DFT results

an estimate of Ce³⁺'s light (PBEsol ΔSCF and a learned potential's force constants) predicts that GSO (gadolinium oxyorthosilicate) has an estimated Stokes shift for trivalent cerium of 0.14 eV and an est. emission FWHM per band (Ce³⁺ doublet, 300 K) of 156 meV. an estimate of Ce³⁺'s light (r2SCAN+U ΔSCF and a learned potential's force constants) predicts that BaSiF6 (R-3m) has an estimated Stokes shift for trivalent cerium of 0.45 eV and an est. emission FWHM per band (Ce³⁺ doublet, 300 K) of 259 meV.